Crystal  Symmetry  Method  Remark  Bulk modulus [GPa]  expt.
zincblende MgS  -  r2SCAN  -  61  MgS (Fm-3m): bulk modulus = 78.9 GPa (powder, high-pressure equation of state)
Sc2S2Te  Immm  MACE-MPA-0 (machine-learned potential)  -  43  -
FeIr4  I4/m  PBEsol  not the ground state  321  -
Al4SnO8  C2/m  PBEsol  -  168  -
AlPd2Zr2Sb  I-42d  PET-OMat-S (machine-learned potential)  -  117  -
Zn3Hg3Cd2Se8  P3m1  Stillinger-Weber (force field)  -  58  -
LuSb2O4Cl  P4/mmm  MACE-MPA-0 (machine-learned potential)  -  84  -
AgBa2O2F  R-3m  PBEsol  -  50  -